{"formula": "orthorhombic gallium(III) arsenate", "sg": "C222₁", "xc": "HSE06+BSE", "ground-state direct-exciton binding energy [eV]": 1.157, "BSE refractive index at 589 nm": 1.738}
{"formula": "Li2SrI4", "sg": "C2/m", "xc": "HSE06+BSE", "ground-state direct-exciton binding energy [eV]": 1.015, "energy of the lowest optically active exciton [eV]": 4.176, "BSE refractive index at 589 nm": 2.039}
{"formula": "tetragonal K₃H₂F", "sg": "I4/mmm", "xc": "HSE06+BSE", "ground-state direct-exciton binding energy [eV]": 1.298, "energy of the lowest optically active exciton [eV]": 3.850, "BSE refractive index at 589 nm": 1.818}
{"formula": "NaBaLaCl6", "sg": "P3", "xc": "HSE06+BSE", "remark": "doubtful", "ground-state direct-exciton binding energy [eV]": 1.419, "energy of the lowest optically active exciton [eV]": 4.831, "BSE refractive index at 589 nm": 1.856}
{"formula": "rhombohedral PbSrF₄", "sg": "R3̄m", "xc": "HSE06+BSE", "ground-state direct-exciton binding energy [eV]": 1.238, "energy of the lowest optically active exciton [eV]": 5.101, "BSE refractive index at 589 nm": 1.810}
{"formula": "rock-salt calcia", "case": "+0.8% uniaxial strain along [110]", "xc": "HSE06+BSE", "ground-state direct-exciton binding energy [eV]": 0.474, "energy of the lowest optically active exciton [eV]": 5.174, "BSE refractive index at 589 nm": 2.018, "lab value": "unstrained CaO (lime, Fm-3m): refractive index 1.84 (average index)"}
{"formula": "monoclinic ordered SrTa₀.₅Nb₀.₅F₇", "sg": "Pm", "case": "-1.5% biaxial strain in the (001) plane", "xc": "HSE06+BSE", "ground-state direct-exciton binding energy [eV]": 3.025, "energy of the lowest optically active exciton [eV]": 5.545, "BSE refractive index at 589 nm": 1.637}
{"formula": "monoclinic NbScBa₂O₆", "sg": "C2/m", "case": "on the lattice of Sr2ScNbO6", "xc": "HSE06+BSE", "ground-state direct-exciton binding energy [eV]": 0.470, "BSE refractive index at 589 nm": 2.325}
{"formula": "monoclinic Au₂N₂C₂SO", "sg": "Pm", "xc": "HSE06+BSE", "ground-state direct-exciton binding energy [eV]": 1.201}
{"formula": "HfThCl8", "sg": "I-4m2", "case": "+0.5% biaxial strain in the (110) plane", "xc": "HSE06+BSE", "remark": "doubtful", "ground-state direct-exciton binding energy [eV]": 0.826, "BSE refractive index at 589 nm": 2.168}
{"formula": "tetragonal CaNaRbH₄", "sg": "I4mm", "xc": "G0W0+BSE", "ground-state direct-exciton binding energy [eV]": 1.216, "energy of the lowest optically active exciton [eV]": 4.858, "BSE refractive index at 589 nm": 1.737}
{"formula": "rhombohedral BiLi₂CsBr₆", "sg": "R3̄", "xc": "HSE06+BSE", "ground-state direct-exciton binding energy [eV]": 0.923, "energy of the lowest optically active exciton [eV]": 3.556, "BSE refractive index at 589 nm": 2.080}
{"formula": "rhombohedral calcium nitride chloride", "sg": "R3̄m", "xc": "HSE06+BSE", "ground-state direct-exciton binding energy [eV]": 0.622, "energy of the lowest optically active exciton [eV]": 2.954, "BSE refractive index at 589 nm": 2.286}
{"formula": "monoclinic Fr₂AsOCl₃F₂", "sg": "Cm", "xc": "HSE06+BSE", "ground-state direct-exciton binding energy [eV]": 2.387, "energy of the lowest optically active exciton [eV]": 2.683}
{"formula": "Ba2LaNbO6", "sg": "R-3", "case": "+1.6% biaxial strain in the (0001) plane", "xc": "HSE06+BSE", "remark": "doubtful", "ground-state direct-exciton binding energy [eV]": 0.737, "energy of the lowest optically active exciton [eV]": 4.150, "BSE refractive index at 589 nm": 2.245}
{"formula": "monoclinic ordered K₀.₅Na₀.₅MgSi₂O₅F", "sg": "C2/m", "xc": "HSE06+BSE", "ground-state direct-exciton binding energy [eV]": 1.015, "energy of the lowest optically active exciton [eV]": 6.250, "BSE refractive index at 589 nm": 1.605}
{"formula": "cubic rubidium hexafluorotantalate(V)", "sg": "Fm3̄m", "xc": "HSE06+BSE", "ground-state direct-exciton binding energy [eV]": 4.927, "energy of the lowest optically active exciton [eV]": 4.483, "BSE refractive index at 589 nm": 1.394}
{"formula": "orthorhombic zinc metavanadate", "sg": "Amm2", "case": "+2% biaxial strain in the (001) plane", "xc": "HSE06+BSE", "ground-state direct-exciton binding energy [eV]": 1.422, "energy of the lowest optically active exciton [eV]": 2.222}
{"formula": "h-boron nitride", "sg": "P6₃/mmc", "xc": "HSE06+BSE", "ground-state direct-exciton binding energy [eV]": 0.850, "energy of the lowest optically active exciton [eV]": 5.195, "BSE refractive index at 589 nm": 2.187, "lab value": "exciton binding energy 149 meV (hBN, single crystal, optical absorption and cathodoluminescence), refractive index 1.8 (hexagonal (graphite-like), 300 K, infrared)"}
{"formula": "tetragonal barium molybdate(VI)", "xc": "HSE06+BSE", "ground-state direct-exciton binding energy [eV]": 2.029, "energy of the lowest optically active exciton [eV]": 3.871, "BSE refractive index at 589 nm": 1.950}
{"formula": "monoclinic Rb₄HClBr₂", "sg": "P2/m", "case": "-1% uniaxial strain along [001]", "xc": "HSE06+BSE", "ground-state direct-exciton binding energy [eV]": 1.398, "energy of the lowest optically active exciton [eV]": 3.322, "BSE refractive index at 589 nm": 1.844}
{"formula": "K2HfTeO6", "sg": "Fm-3m", "case": "+1.2% uniaxial strain along [001]", "xc": "HSE06+BSE", "ground-state direct-exciton binding energy [eV]": 0.640, "BSE refractive index at 589 nm": 2.033}
{"formula": "RbC2O2", "sg": "C2/m", "case": "on the lattice of CsC2O2", "xc": "HSE06+BSE", "ground-state direct-exciton binding energy [eV]": 3.416, "energy of the lowest optically active exciton [eV]": 3.219}
{"formula": "monoclinic TiLu₂O₅", "sg": "C2/c", "xc": "HSE06+BSE", "remark": "doubtful", "ground-state direct-exciton binding energy [eV]": 0.709, "energy of the lowest optically active exciton [eV]": 4.196, "BSE refractive index at 589 nm": 2.245}
{"formula": "monoclinic magnesium titanium trioxide", "sg": "C2/m", "case": "on the lattice of MgSiO3", "xc": "G0W0+BSE", "ground-state direct-exciton binding energy [eV]": 1.484, "energy of the lowest optically active exciton [eV]": 4.965, "BSE refractive index at 589 nm": 1.951, "lab value": "unstrained MgTiO3 (geikielite (hexagonal), R-3): refractive index 2.19 (mean index)"}
{"formula": "LaHBrI", "sg": "R3m", "case": "at 1.5 GPa", "xc": "HSE06+BSE", "remark": "doubtful", "ground-state direct-exciton binding energy [eV]": 0.405, "energy of the lowest optically active exciton [eV]": 3.993, "BSE refractive index at 589 nm": 2.397}
{"formula": "trigonal Ti₂GeO₆", "sg": "P3̄1m", "case": "on the lattice of Ti2SnO6", "xc": "HSE06+BSE", "ground-state direct-exciton binding energy [eV]": 0.337, "BSE refractive index at 589 nm": 2.704}
{"formula": "H5NBr2", "sg": "Imm2", "case": "at 6 GPa", "xc": "HSE06+BSE", "ground-state direct-exciton binding energy [eV]": 0.981, "energy of the lowest optically active exciton [eV]": 5.326, "BSE refractive index at 589 nm": 1.949}
{"formula": "cubic strontium fluorotitanate", "sg": "Fm3̄m", "case": "on the lattice of SrSnF6", "xc": "HSE06+BSE", "ground-state direct-exciton binding energy [eV]": 4.075, "energy of the lowest optically active exciton [eV]": 4.135, "BSE refractive index at 589 nm": 1.517}
{"formula": "tetragonal HfLaNaO₄", "sg": "P4/nmm", "xc": "HSE06+BSE", "remark": "doubtful", "ground-state direct-exciton binding energy [eV]": 0.911, "BSE refractive index at 589 nm": 1.948}
{"formula": "anticotunnite dilithium oxide", "xc": "HSE06+BSE", "ground-state direct-exciton binding energy [eV]": 1.292, "energy of the lowest optically active exciton [eV]": 6.143, "BSE refractive index at 589 nm": 1.819, "lab value": "Li2O (Fm-3m): refractive index 1.644 (at 589 nm, handbook value)"}
{"formula": "monoclinic calcium metavanadate", "sg": "C2/m", "case": "-4.5% biaxial strain in the (001) plane", "xc": "HSE06+BSE", "ground-state direct-exciton binding energy [eV]": 1.821, "energy of the lowest optically active exciton [eV]": 2.793, "BSE refractive index at 589 nm": 2.166}